Computed values

formula, space group, system, expt., theory, volume [Å³ per atom]
Ti2WCu6, P6/mmm, at 4.5 GPa, -, SevenNet-0 (machine-learned potential), 13.2
Zn10PdNi, Imm2, +0.75% uniaxial strain along [010], -, GGA-PBEsol, 13.3
LuMoFe, Imma, -, -, GGA-PBEsol, 16.4
SnPdAg, F-43m, -, -, PET-OMat-S (machine-learned potential), 21.4
Cs3PoF, Pm-3m, -, -, HSE, 41.7
rock-salt GaN, Fm-3m, -0.75% biaxial strain in the (110) plane, unstrained GaN (P63mc): volume = 11.52 Å³/atom (diffraction), PET-OMat-S (machine-learned potential), 9.7
Ga3O, P6322, -, -, MS0, 15.3
cubic zinc peroxide, -, -, -, PET-OMat-S+D3(BJ) (machine-learned potential), 9.9
AgHS, Pmc21, -, -, GGA-PBEsol, 16.4
Au7V5, C2/m, -, -, PET-OMat-S (machine-learned potential), 16.0
NiCoSi4, Pmmn, -, -, r²SCAN, 12.6
In2CuAuNi2, P3m1, -, -, MACE-MPA-0 (machine-learned potential), 15.7
Sb2Se2Te, R3m, -, volume = 28.79 Å³/atom (diffraction), PET-OMat-S+D3(BJ) (machine-learned potential), 28.1
MgSr2BaTe4, P2/m, -, -, MACE-MPA-0 (machine-learned potential), 36.8
AlWZr2, P4/mmm, -, -, r²SCAN, 19.2
Sc2Bi2Sb2S9, Cm, -, -, r²SCAN+D3(BJ), 24.0
Al5N3O3, Pmm2, -, -, r²SCAN, 11.3
RhSrBaH5, Imm2, -1.2% uniaxial strain along [100], -, GGA-PBEsol, 14.5
Sn2LaKO6, I-42m, -1% biaxial strain in the (001) plane, -, MACE-MPA-0 (machine-learned potential), 13.5
Mo2WO8, P-3m1, -, -, rev-vdW-DF2, 15.6
CaNaSb, F-43m, -, -, DFT-LDA, 31.0
WV4C4N, R-3m, -, -, HSEsol, 8.8
BeTe, F-43m, -1.2% uniaxial strain along [110], -, PET-MAD-S 1.6 (machine-learned potential), 22.5
Co5W, Cmmm, -, -, r²SCAN, 11.3
V3Cr3Ge2, R32, -, -, r²SCAN, 12.4
AgCuY2Se4, C2/m, C2/m order with 0% unlike pairs, -, r²SCAN, 24.7
27H-silicon carbide, -, +1% uniaxial strain along [11-20], "unstrained SiC (24-layer polytype, R3m): volume = 10.37 Å³/atom (diffraction)", r²SCAN+D4, 10.3
CdPb3Se4, Amm2, at 1 GPa, -, rev-vdW-DF2, 26.9
Cd4Pb6Se4TeS5, Pm, -, -, HSE, 25.9
AuZnAs, P4/nmm, -, -, MACE-MPA-0 (machine-learned potential), 20.1
C10H10F6IN2P, C2/m, -, "volume = 12.43 Å³/atom (170 K, diffraction)", r²SCAN+D4, 11.8
PbZr2KO6, C2/c, -, -, GGA-PBEsol, 17.6